We ran PET-OMat-S (machine-learned potential) on K<sub>4</sub>PtPdC<sub>4</sub> in P-3m1 and found that its lowest q = 0 optical phonon frequency ν<sub>opt</sub> (minus sign if imaginary) is 40.38 cm^-1.

When ordered Ge<sub>0.5</sub>Si<sub>0.5</sub>O<sub>2</sub> in Pmn2<sub>1</sub> (biaxially strained by +0.8% in the (001) plane) is calculated with DFT-PBEsol, the mean atomic volume is 8.7 Å³ per atom.

We ran DFT-PBE on potassium hexafluoromolybdate(III) (K<sub>3</sub>MoF<sub>6</sub>) in Fm-3m (under 15 GPa pressure) and found that its maximum local spin moment is 1.523 Bohr magnetons.

When MgCdCu<sub>2</sub>O<sub>4</sub> in R3m is calculated with DFT-PBEsol, the density of states N(E) averaged over approximately E<sub>F</sub> ± 0.2 eV is 0.702 states/eV per atom, the spin polarization around the Fermi energy is -13.49 % and the maximum local spin moment is 0.225 Bohr magnetons.

When NiCo2Te4 in Fd-3m is calculated with DFT-r2SCAN, the density of states N(E) averaged over approximately E<sub>F</sub> ± 0.4 eV is 0.414 states/eV per atom.

When HfZr<sub>3</sub>CN<sub>3</sub> in P3m1 is calculated with DFT-PBEsol, the density of states N(E) averaged over approximately E<sub>F</sub> ± 0.2 eV is 0.265 states/eV per atom.

When ScGa<sub>3</sub>Al<sub>2</sub>As<sub>6</sub> in P3m1 is calculated with DFT-PBEsol (remark: doubtful), the electron effective mass is 0.51 m_e.

We ran MS2 on ScInAlN<sub>3</sub> in P3m1 (biaxially strained by -0.5% in the (0001) plane) and found that its computed electronic band gap is 2.04 eV.

We ran optB88-vdW on WS2 in P63/mmc (+2.4% biaxial strain in the (0001) plane) and found that its strain energy is 18.44 meV per atom and its average of the two in-plane principal stresses (tension taken as positive) is 6.424 GPa.

When CuFeI<sub>4</sub> in Cm (biaxially strained by -4.5% in the (001) plane) is calculated with DFT-PBE, the density of states N(E) averaged over approximately E<sub>F</sub> ± 0.2 eV is 1.000 states/eV per atom, the spin polarization around the Fermi energy is -32.67 % and the maximum local spin moment is 3.403 Bohr magnetons.

When CaSn2AsBi in P3m1 is calculated with PET-OMAD-S (machine-learned potential) (remark: without LO-TO splitting), the highest optical phonon frequency at Γ is 152 cm^-1.

We ran DFT-PBE on CsTmNiTe3 in Cmcm and found that its unit cell dimension a is 4.328 Å, its b is 18.55 Å and its unit-cell edge length c is 10.34 Å.

We ran DFT-PBE on GaAl<sub>2</sub>N<sub>3</sub> in P-3m1 (biaxially strained by +2.4% in the (0001) plane) and found that its unit cell dimension a is 2.999 Å, its unit-cell edge length c is 14.29 Å, its crystal density is 4.945 g/cm3, its mean nearest-neighbor separation is 2.094 Å, its minimum first-shell coordination distance d<sub>min</sub> of N is 2.076 Å and its longest center-to-vertex distance in the N coordination polyhedron is 2.139 Å.

When LiCaN in Pnma (biaxially strained by -2% in the (001) plane) is calculated with DFT-PBEsol, the strain energy is 5.581 meV per atom and the average of the two in-plane principal stresses (tension taken as positive) is -3.038 GPa.

When ordered Sn<sub>0.2</sub>Si<sub>0.8</sub>C in P3m1 (biaxially strained by -0.75% in the (0001) plane) is calculated with vdW-DF-C09, the hole eff. mass (directional harmonic avg.) is 0.573 m_e.

When beta-tin-type InSb in I-4m2 (+1.6% biaxial strain in the (001) plane) is calculated with DFT-r2SCAN, the mean atomic volume is 28.2 Å³ per atom. As measured, unstrained InSb (F-43m) has a volume of 34.12 Å³/atom (diffraction).

We ran DFT (LDA) on InScZnO<sub>4</sub> in R3m (ε_[11-20] = -1%, uniaxial) and found that its mean atomic volume is 12.2 Å³ per atom.

When ErHf<sub>2</sub>Zr in Pmm2 is calculated with DFT-PBEsol, the ΔH<sub>f</sub> is 0.06 eV atom⁻¹.

We ran PET-OMat-S (machine-learned potential) on Ag<sub>5</sub>In<sub>3</sub>Bi<sub>4</sub> in Pmm2 and found that its mean atomic volume is 25.7 Å³ per atom.

When In<sub>4</sub>P<sub>2</sub>NSb in R3m (biaxially strained by -0.5% in the (0001) plane) is calculated with DFT-PBEsol, the density of states N(E) averaged over approximately E<sub>F</sub> ± 0.2 eV is 0.130 states/eV per atom, the strain energy is 0.504 meV per atom and the average of the two in-plane principal stresses (tension taken as positive) is -0.575 GPa.

When VNbO4 in P-4m2 (on the lattice of LuNbO4) is calculated with optB86b-vdW, the computed electronic band gap is 0.00 eV.

When 3R-copper indium oxide (biaxially strained by +2.25% in the (11-20) plane) is calculated with DFT-PBEsol, the strain energy is 11.30 meV per atom and the average of the two in-plane principal stresses (tension taken as positive) is 5.813 GPa.

When Pt<sub>6</sub>GeSb in I4mm is calculated with PET-OMAD-S (machine-learned potential) (remark: without LO-TO splitting), the highest optical phonon frequency at Γ is 180 cm^-1.

We ran DFT-PBEsol on ThTc<sub>2</sub>Si<sub>2</sub> in I4/mmm (biaxially strained by +1.6% in the (001) plane) (remark: doubtful) and found that its strain energy is 2.843 meV per atom.

When Li<sub>3</sub>AuBr<sub>4</sub> in I4/mmm is calculated with DFT-PBE, the crystal density is 4.925 g/cm3, the mean nearest-neighbor separation is 2.740 Å, the unit cell dimension a is 5.470 Å, the unit-cell edge length c is 12.11 Å and the first-shell ⟨d⟩ at the Br site is 2.794 Å.

We ran DFT-r2SCAN on ordered Sn<sub>0.25</sub>Si<sub>0.75</sub>O<sub>2</sub> in P3 and found that its electron effective mass is 0.75 m_e.

When ordered MnSe<sub>0.5</sub>Te<sub>0.5</sub> in P-6m2 (ε<sub>biax</sub> = +1.6% in the (0001) plane, all other strains zero) is calculated with PET-OMat-S (machine-learned potential), the strain energy is 2.530 meV per atom and the average of the two in-plane principal stresses (tension taken as positive) is 1.095 GPa.

We ran DFT-PBEsol on Ge<sub>6</sub>TeSe<sub>5</sub> in Cm (uniaxial ε_[001] = +2.4%, ε<sub>⊥</sub> = 0) and found that its mean nearest-neighbor separation is 2.670 Å, its minimum first-shell coordination distance d<sub>min</sub> of Te is 2.811 Å and its longest center-to-vertex distance in the Te coordination polyhedron is 3.014 Å.

We ran DFT-r2SCAN on Li<sub>2</sub>CdSiTe<sub>4</sub> in I-4 (strained +6.75% in shear between [100] and [001]) and found that its hole eff. mass (directional harmonic avg.) is 0.433 m_e, its strain energy is 7.695 meV per atom and its τ<sub>shear</sub> is 1.179 GPa.

When GeSb2S2Te2 in R3m (+3% biaxial strain in the (0001) plane) is calculated with r2SCAN+rVV10, the electron effective mass is 0.32 m_e.

When wurtzite gallium nitride is calculated with PET-OMAD-S (machine-learned potential), the mean atomic volume is 11.4 Å³ per atom. Measurements on it find a volume of 11.52 Å³/atom (diffraction).

We ran SevenNet-0 (machine-learned potential) on BiGeSbTe₄ in I4̄m2 and found that its mean atomic volume is 33.7 Å³ per atom.